Calculated properties

Crystal  Symmetry  Method  Remark  E_form [eV atom⁻¹]  experimental value
ordered Sn₀.₅Ge₀.₂₅Si₀.₂₅O₂  Cmm2  PBEsol  -  -1.94  -
ordered In₀.₅Ga₀.₅Se  R3m  PBEsol+D3  -  -0.51  -
magnesium zinc selenide (MgZn₂Se₃)  P3m1  PBE  -  -0.86  -
SnSbBr  P3m1  r2SCAN  doubtful: it includes the strain energy of another functional's geometry  -0.18  -
titanium niobium nitride (Ti₄NbN₅)  R3̄m  r2SCAN  -  -1.79  -
Nb2Sn2S6TeSe  P3m1  rVV10  -  -0.65  -
SnSeTe  P6̄m2  PET-OMat-S (machine-learned potential)  doubtful: it includes the strain energy of another functional's geometry  -0.06  -
strontium silicide (SrSi₂)  Pnma  PET-MAD-S 1.6 (machine-learned potential)  -  -0.39  SrSi2 (I41/amd): formation enthalpy = -120.9 kJ/mol (298 K, Knudsen effusion mass spectrometry and weight loss)
indium gallium aluminum arsenide (InGaAlAs₃)  P3m1  PBEsol  -  -0.29  -
ordered Hf₀.₅Zr₀.₅Mo₂N₃  P312  PBEsol  -  -0.91  -
KAgAl2F8  Cmmm  PET-MAD-S 1.6+D3(BJ) (machine-learned potential)  -  -3.31  -
rhenium telluride (ReTe₂)  P6₃/mmc  revPBE  doubtful: it includes the strain energy of another functional's geometry  0.19  -
Ta₄GeC₃  P4̄3m  MACE-MPA-0 (machine-learned potential)  -  0.23  -
calcium nickel oxide (Ca₂Ni₃O₅)  Immm  PBE+U  -  -1.88  -
Sc3Y2AlN6  P3m1  AM05  doubtful: it includes the strain energy of another functional's geometry  -1.76  -
ordered Na₀.₇₅Li₀.₂₅I  P4̄3m  PBE  -  -1.32  -
iron telluride (Fe₂Te₃)  P3̄1c  r2SCAN  doubtful: it includes the strain energy of another functional's geometry  0.07  -
zinc-blende Si₀.₅Ge₀.₅  F4̄3m  PBE  -  0.04  -
ordered MgMnSe₀.₅Te₁.₅  P3m1  PBE  not the ground state  -0.51  -
ordered Hf₀.₂₅Zr₀.₇₅O₂  I4̄2m  PBE  doubtful: it includes the strain energy of another functional's geometry  -3.41  -
Hf3W3Zr2C4  P3m1  BLYP  doubtful: it includes the strain energy of another functional's geometry  -0.21  -
sodium lead oxide (Na₄PbO₃)  Cc  MACE-MPA-0 (machine-learned potential)  -  -1.38  -
barium cerium tungsten sulfide (Ba₂CeWS₆)  P4/mmm  r2SCAN+rVV10  doubtful: it includes the strain energy of another functional's geometry  -1.64  -
PbCdSeTe  Pmm2  PET-OMat-S (machine-learned potential)  -  -0.40  -